{"compound": "CuCNS", "space_group": "P63mc", "method": "DFT-PBEsol", "remark": "without LO-TO splitting", "highest optical phonon frequency at Γ [cm^-1]": 2167, "lab value": "CuCNS (3-layer polytype, R3m): highest zone-centre phonon = 2173 cm⁻¹ (powder, Raman)"}
{"compound": "3C-SiC", "method": "DFT-PBEsol", "remark": "without LO-TO splitting", "highest optical phonon frequency at Γ [cm^-1]": 786, "lab value": "highest zone-centre phonon = 797.5 cm⁻¹ (3C (zinc blende), 292 K, FTIR reflectance)"}
{"compound": "RbLiMgSe2", "space_group": "I-4m2", "method": "PET-OMAD-S (machine-learned potential)", "remark": "without LO-TO splitting", "highest optical phonon frequency at Γ [cm^-1]": 369}
{"compound": "GeSnS2", "space_group": "Amm2", "method": "r²SCAN+rVV10", "remark": "without LO-TO splitting", "highest optical phonon frequency at Γ [cm^-1]": 302}
{"compound": "CsIrSe2", "space_group": "P-3m1", "system": "using the CsIrS2 cell parameters", "method": "DFT-HSE06", "remark": "without LO-TO splitting", "highest optical phonon frequency at Γ [cm^-1]": 256}
{"compound": "ordered Cs0.25K0.75H", "space_group": "I4/mmm", "system": "P = 4.5 GPa", "method": "DFT-r2SCAN", "remark": "without LO-TO splitting", "highest optical phonon frequency at Γ [cm^-1]": 910}
{"compound": "BaIn2O4", "space_group": "Fd-3m", "system": "P = 1.5 GPa", "method": "DFT-r2SCAN", "remark": "without LO-TO splitting", "highest optical phonon frequency at Γ [cm^-1]": 606}
{"compound": "Sc2SnSe", "space_group": "R-3m", "method": "DFT-PBEsol", "remark": "without LO-TO splitting", "highest optical phonon frequency at Γ [cm^-1]": 289}